r2SCAN+U, at 300 K with vibrations run on Fe4O5 in Cmcm finished: average volume per atom = 10.2 Å³ per atom [measured: volume = 9.94 Å³/atom (diffraction)]
revPBE run on cubic Sc2O3 in Ia-3 finished: E_f = -3.38 eV atom⁻¹ [measured: formation enthalpy = -455.4 kcal/mol (298 K)]